How well do first-principles methods describe C10H14N4NiO10 (P-1)?

### Volume
| source | value | notes |
|---|---|---|
| rVV10 | 9.389 Å³/atom | calculated |
| expt. | 9.80 Å³/atom | 296 K, diffraction |